DFT results

β-BaCu2S2, ε_biax = +1% in the (001) plane; PBEsol; calculated direct band gap 0.329 eV [experiment: unstrained BaCu2S2 (α, Pnma): band gap 2.3 eV]
zinc-blende GaP (space group F-43m, #216); PBEsol+D3(BJ); calculated direct band gap 2.005 eV [experiment: smallest direct gap 2.76 eV (E0 transition)]
lonsdaleite Si, ε_biax = +3% in the (10-10) plane; B3LYP; calculated direct band gap 2.155 eV [experiment: unstrained Si (phase not stated): smallest direct gap 3.4 eV (4 K)]
alpha-GeTe (space group R3m), +2.4% biaxial strain in the (0001) plane, other dimensions held; mBJ; calculated direct band gap 0.947 eV
wurtzite AlN (space group P63mc), +3% biaxial strain in the (0001) plane; HSE06@PBE; calculated direct band gap 4.878 eV [experiment: unstrained AlN (P63mc): band gap 6.02 eV (298 K, direct)]
MgCdTe2 (space group P-4m2, #115); PBE; calculated direct band gap 1.400 eV
BaBe2N2 (space group I4/mcm, #140), constrained to the SrBe2N2 lattice; LDA; calculated direct band gap 1.554 eV
half-Heusler ScNiSb (space group F-43m, #216); LDA; calculated direct band gap 1.327 eV
Cd2SSe (space group P-4m2, #115), ε_biax = -1.6% in the (001) plane; HSE06@PBE; calculated direct band gap 1.604 eV
w-BN (space group P63mc), at 8 GPa; r2SCAN; calculated direct band gap 9.049 eV [experiment: BN (hexagonal (h-BN), P63/mmc): smallest direct gap 6.4 eV (film, 300 K, photocurrent spectroscopy)]
NaN3 (space group R-3m, #166), pressure: 5 GPa; PBEsol+D3(BJ); calculated direct band gap 4.242 eV
A-type Y2O3 (space group P-3m1); HSE06; calculated direct band gap 6.186 eV [experiment: Y2O3 (Ia-3): band gap 5.6 eV (approximate value)]
rutile SnO2 (space group P42/mnm); PBE0@PBE; calculated direct band gap 3.435 eV [experiment: band gap 3.47 eV (298 K)]
HfSiC2 (space group R3m, #160); PBE0; calculated direct band gap 2.793 eV
delafossite CuInO2 (space group R-3m, #166); PBE; calculated direct band gap 0.775 eV
2H-SnS2 (space group P-3m1), at 1.5 GPa; PBEsol+D3(BJ); calculated direct band gap 1.556 eV [experiment: SnS2 (CdI2 type (C6), P-3m1) at ambient pressure: smallest direct gap 2.88 eV (direct transition, optical absorption)]
GaAl2PSb2 (space group Cm); HSE06@PBE; calculated direct band gap 1.484 eV
B1 KCl; HSE06@PBE; calculated direct band gap 6.545 eV [experiment: band gap 8.48 eV (NaCl structure)]
zinc-blende InP; SCAN; calculated direct band gap 0.992 eV [experiment: band gap 1.35 eV (300 K)]
calcite-type CdCO3, +1.5% axial strain in the [0001] direction; HSE06; calculated direct band gap 5.622 eV
MgGeN2 (space group R-3m, #166), ε_biax = +1.5% in the (0001) plane; HSE06@PBE; calculated direct band gap 3.872 eV [experiment: MgGeN2 (Pna21): band gap 4.28 eV (film, optical transmittance)]
Au2S (space group Pn-3m, #224), pressure: 1 GPa; PBEsol; calculated direct band gap 1.887 eV
cubic ZnS, -0.75% axial strain in the [111] direction; PW91; calculated direct band gap 2.182 eV [experiment: unstrained ZnS (sphalerite, F-43m): band gap 3.6 eV]
SiC (space group P3m1, #156), (0001) biaxial strain, ε_∥ = +1.5%, ε_⊥ = 0; PBE0@PBE; calculated direct band gap 4.020 eV [experiment: unstrained SiC (cubic, F-43m): smallest direct gap 6.0 eV (300 K)]
NaCl-type BaSe, -2% axial strain in the [111] direction; PBE0; calculated direct band gap 3.747 eV [experiment: unstrained BaSe (NaCl type, Fm-3m): smallest direct gap 3.66 eV (single crystal, 2 K, direct gap at X point)]
antifluorite K2Te; HSE06@PBE; calculated direct band gap 3.022 eV
Sc2GaN3 (space group I4/mmm, #139), -1.5% axial strain in the [001] direction; PBEsol; calculated direct band gap 0.385 eV
half-Heusler TiNiGe (space group F-43m), at 6 GPa; PBE0 (remark: doubtful: the run may have ended in a false, metastable or unconverged electronic or spin state); calculated direct band gap 2.529 eV
CaC2-I (space group I4/mmm, #139); HSE06@PBE; calculated direct band gap 3.752 eV
beta-Mg2Si, +1% axial strain in the [111] direction; HSEsol; calculated direct band gap 2.481 eV [experiment: unstrained Mg2Si (Fm-3m): smallest direct gap 2.17 eV]
wurtzite ZnO (space group P63mc, #186), ε_biax = -0.8% in the (0001) plane; PBE0@PBE; calculated direct band gap 3.280 eV [experiment: unstrained ZnO (P63mc): band gap 3.37 eV (300 K)]
MgO (space group Fm-3m, #225), (001) biaxial strain, ε_∥ = +2.4%, ε_⊥ = 0; GW (G₀W₀@PBE); calculated direct band gap 6.570 eV [experiment: unstrained MgO (Fm-3m): band gap 7.8 eV (direct)]